Simulation summary

Task: estimate the PBEsol result for Al4PAs2Sb (Pmm2).
Answer: ΔHf -0.36 eV/atom

Q: What does PET-OMAD-S (machine-learned potential) give for ZrNb2PdSi4 (Pm)?
A: The ΔHf is -0.63 eV/atom.

Q: What does PBEsol give for SnHgLi2 (F-43m)?
A: The ΔHf is -0.39 eV/atom.

Task: estimate the PBEsol result for Nb2TaP3 (C2).
Answer: ΔHf -1.09 eV/atom

Q: What does PBE give for In2CdSiO6 (P-6m2) (remark: doubtful: it includes the strain energy of another functional's geometry)?
A: The ΔHf is -1.49 eV/atom.

Task: estimate the MACE-MPA-0 (machine-learned potential) result for BTaO4 (I41/amd).
Answer: ΔHf -2.85 eV/atom

Q: What does PBEsol give for NbPO5 (P4/nmm) (relaxed from P4/nmm)?
A: The ΔHf is -2.56 eV/atom.

Task: estimate the MACE-MPA-0 (machine-learned potential) result for PdTi3Si4 (Pm).
Answer: ΔHf -0.59 eV/atom

Q: What does rev-vdW-DF2 give for ZnCdMg2O4 (P4mm)?
A: The ΔHf is -1.70 eV/atom.

Q: What does PBEsol give for RhTa2 (I4/mcm)?
A: The ΔHf is -0.30 eV/atom.

Task: estimate the PBE result for NiCuLuGe2 (P4/nmm).
Answer: ΔHf -0.49 eV/atom

Q: What does PBEsol+D3(BJ) give for SnMgO2 (P4mm) (remark: doubtful: it includes the strain energy of another functional's geometry)?
A: The ΔHf is -1.81 eV/atom.

Task: estimate the PET-OMat-S (machine-learned potential) result for ordered In0.5Ga0.5N (R3m).
Answer: ΔHf -0.17 eV/atom

Task: estimate the PBE result for Mn4TbSb12 (Im-3).
Answer: ΔHf -0.09 eV/atom

Q: What does LDA give for ordered SnS1.25Se0.75 (Cm) (Cm chemical order, 50% hetero-pairs) (remark: doubtful: it includes the strain energy of another functional's geometry)?
A: The ΔHf is -0.44 eV/atom.

Q: What does PET-MAD-S 1.6 (machine-learned potential) give for zinc-blende AlP?
A: The ΔHf is -0.74 eV/atom.
In experiments on it, the formation enthalpy is -166.5 kJ/mol (single crystal, 298 K).

Task: estimate the r2SCAN result for SnMoS4 (P-6m2) (remark: doubtful: it includes the strain energy of another functional's geometry).
Answer: ΔHf -0.48 eV/atom

Task: estimate the r2SCAN result for CdPbSSe (Pmm2).
Answer: ΔHf -0.56 eV/atom

Task: estimate the PBE result for Al3Co14Tm2 (R-3m).
Answer: ΔHf -0.21 eV/atom

Task: estimate the PBE+D3(BJ) result for Mo2N (R-3m).
Answer: ΔHf -0.33 eV/atom
As measured, Mo2N (phase not stated) has a formation enthalpy of -19.5 kcal/mol (298.15 K, combustion calorimetry).

Task: estimate the PBEsol result for cubic TiS2 (Fd-3m).
Answer: ΔHf -1.34 eV/atom
Experiment gives TiS2 (P-3m1) a formation enthalpy of -407 kJ/mol (powder, thermochemical tables of Kubaschewski et al.).

Task: estimate the rSCAN result for Li3Au (P4/mmm) (remark: doubtful: it includes the strain energy of another functional's geometry).
Answer: ΔHf 0.01 eV/atom

Task: estimate the RPBE result for YSi2VO8 (I-4m2).
Answer: ΔHf -2.40 eV/atom

Q: What does PBE give for ordered Hf0.2Zr0.8O2 (I4/m)?
A: The ΔHf is -3.43 eV/atom.